First-principles data

rhombohedral RhPt2Cu (R-3m), pH: 0 | a Pourbaix diagram (r2SCAN, with tabulated energies of ions and oxides) | driving force to decompose in water at pH 0 and 0.8 V: 0.36 eV per atom | share of its atoms other than O and H that dissolve or leave as gas at pH 0 and 0.8 V: 25 % | volume of the solids with oxygen that it turns into at pH 0 and 0.8 V, over its own: 0.6